{"formula": "GaRhIrSc", "sg": "I4̄m2", "xc": "DFT-r2SCAN", "atomic volume [Å³/atom]": 14.9}
{"formula": "PbPtF₆", "sg": "R3̄", "case": "in the NiPbF₆ lattice", "xc": "DFT-HSE06", "calculated bandgap energy [eV]": 4.16}
{"formula": "Pb₂SnCGe₂", "sg": "I4̄m2", "xc": "optB88-vdW", "E_form [eV atom⁻¹]": 0.67}
{"formula": "AlW₂Nb₃", "sg": "P4/mmm", "xc": "PET-OMat-S (machine-learned potential)", "incompressibility [GPa]": 188}
{"formula": "ZnCd₂Mg₂S₅", "sg": "I4̄m2", "xc": "DFT-PBEsol", "E_form [eV atom⁻¹]": -0.98}
{"formula": "Ca₄N₂HI", "sg": "R3̄m", "xc": "PBE0+SOC", "calculated Eg (direct) [eV]": 3.925, "G_Hill [GPa]": 37.24, "E_VRH [GPa]": 90.78, "elastic modulus C11 [GPa]": 131.6, "elastic modulus C12 [GPa]": 36.34, "elastic modulus C13 [GPa]": 20.69}
{"formula": "SnCdS2", "sg": "P4/mmm", "xc": "DFT-HSE06", "calculated bandgap energy [eV]": 0.00}
{"formula": "Cu₂LaGeSi", "sg": "I4mm", "xc": "PET-OMat-S (machine-learned potential)", "atomic volume [Å³/atom]": 17.7}
{"formula": "AlZnCuTi", "sg": "F4̄3m", "xc": "r²SCAN+SOC", "near-Fermi-level density of states (DOS, window half-width ≈ 0.2 eV) [states/eV per atom]": 0.463, "average Fermi velocity [10⁵ m/s]": 3.779}
{"formula": "CuMoVTi", "sg": "F4̄3m", "xc": "DFT-r2SCAN", "near-Fermi-level density of states (DOS, window half-width ≈ 0.2 eV) [states/eV per atom]": 1.164, "average Fermi velocity [10⁵ m/s]": 2.740, "intraband plasma frequency ωp (isotropic average) [eV]": 4.205, "orientation-averaged ρλ product [10⁻¹⁶ Ω m²]": 8.033}
{"formula": "ordered Sr₀.₂₅Ca₀.₇₅O", "sg": "P4̄3m", "xc": "DFT-PBEsol", "static dielectric constant": 7.2}
{"formula": "AgCu₃Ba₂O₄", "sg": "C2/m", "xc": "DFT-r2SCAN", "remark": "without LO-TO splitting", "highest Γ-point phonon frequency [cm^-1]": 622}
{"formula": "AlNbTi", "sg": "P6₃/mmc", "case": "+3.6% [112̄0]/[11̄00] shear strain", "xc": "DFT-r2SCAN", "remark": "without LO-TO splitting", "highest Γ-point phonon frequency [cm^-1]": 363}
{"formula": "AlIn₂AsSb₂", "sg": "I4̄m2", "case": "(001) biaxial strain, ε = +3%", "xc": "DFT-HSE06", "calculated Eg (direct) [eV]": 0.428}
{"formula": "Zn₃Cd₂MgSe₆", "sg": "P3m1", "xc": "DFT-r2SCAN", "E_form [eV atom⁻¹]": -0.89}
{"formula": "strontium molybdate(VI) (SrMoO₄)", "sg": "Cmcm", "xc": "PET-OMat-S (machine-learned potential)", "atomic volume [Å³/atom]": 17.3, "experimental value": "SrMoO4 (I41/a): volume 14.71 Å³/atom (diffraction)"}
{"formula": "Ge₂S₃", "sg": "R3̄", "case": "uniaxial strain ε = +1% along [0001]", "xc": "r²SCAN+rVV10", "calculated bandgap energy [eV]": 0.46}
{"formula": "Sn₂AuNi₂", "sg": "P3m1", "case": "under 12 GPa", "xc": "DFT-HSE06", "calculated bandgap energy [eV]": 0.00}
{"formula": "Ag5Sn", "sg": "P-62m", "case": "-1% biaxial strain in the (0001) plane", "xc": "optB86b-vdW", "near-Fermi-level density of states (DOS, window half-width ≈ 0.2 eV) [states/eV per atom]": 0.315}
{"formula": "scheelite-type zirconium orthosilicate", "xc": "DFT (LDA)", "atomic volume [Å³/atom]": 9.5, "experimental value": "volume 9.81 Å³/atom (diffraction)"}
{"formula": "Ba₆SSe₃Te₂", "sg": "C2/m", "xc": "PET-OMAD-S (machine-learned potential)", "G_Hill [GPa]": 19.85, "E_VRH [GPa]": 50.30, "VRH Poisson's ratio": 0.267, "longitudinal wave speed cL in a polycrystal [km s⁻¹]": 3.513, "polycrystalline transverse sound velocity [km s⁻¹]": 1.981, "elastic-constant Debye temperature TD [K]": 197.1}
{"formula": "In₄GeSb₂Se", "sg": "I4̄2m", "case": "in the In₄GeSb₂Te lattice", "xc": "PET-MAD-S 1.6+D3(BJ) (machine-learned potential)", "remark": "without LO-TO splitting", "highest Γ-point phonon frequency [cm^-1]": 213}
{"formula": "Ba6SrCa2Zn3", "sg": "Cmm2", "case": "+1.5% biaxial strain in the (001) plane", "xc": "mBEEF", "near-Fermi-level density of states (DOS, window half-width ≈ 0.4 eV) [states/eV per atom]": 1.155}
{"formula": "CuNaF₆", "sg": "R3̄m", "case": "under 1.5 GPa", "xc": "M06", "calculated Eg (direct) [eV]": 3.172}
{"formula": "AuS₂Br", "sg": "C222₁", "xc": "r²SCAN+D3(BJ)", "effective mass of electrons [mₑ]": 0.38}
{"formula": "Sn3S2Se4", "sg": "Cm", "xc": "r²SCAN+D3(BJ)", "calculated bandgap energy [eV]": 1.05}
{"formula": "AgCu₃KCs₃", "sg": "Pmm2", "xc": "DFT-r2SCAN", "highest zone-center phonon frequency of the computed cell [cm^-1]": 230.6, "energy relative to the composition-weighted average of Cs₄Cu₃Ag and K₄Cu₃Ag in their Pmm2 forms [meV atom⁻¹]": 8.498}
{"formula": "Sc2TaNbGe2", "sg": "P-4m2", "xc": "revTPSS", "near-Fermi-level density of states (DOS, window half-width ≈ 0.2 eV) [states/eV per atom]": 0.936}
{"formula": "Ruddlesden-Popper Ba2ZrO4", "sg": "I4/mmm", "case": "-4.5% biaxial strain in the (001) plane", "xc": "rigid-ion Morse (force field)", "atomic volume [Å³/atom]": 15.9, "experimental value": "unstrained Ba2ZrO4 (I4/mmm): volume 17.16 Å³/atom (diffraction)"}
{"formula": "ZnCdSi₂As₄", "sg": "I4̄", "case": "(100) biaxial strain, ε = -1%", "xc": "DFT-HSE06", "remark": "without LO-TO splitting", "highest Γ-point phonon frequency [cm^-1]": 406}
{"formula": "CdHg₄SeTe₄", "sg": "R3m", "case": "+2.4% [112̄0]/[0001] shear strain", "xc": "PET-OMat-S+D3(BJ) (machine-learned potential)", "remark": "without LO-TO splitting", "highest Γ-point phonon frequency [cm^-1]": 160}
{"formula": "Heusler AlCo₂V", "xc": "DFT-r2SCAN", "D_calc [g/cm3]": 6.950, "average nearest-neighbour interatomic distance [Å]": 2.477, "mean V–neighbor distance (8 nearest neighbors) [Å]": 2.477}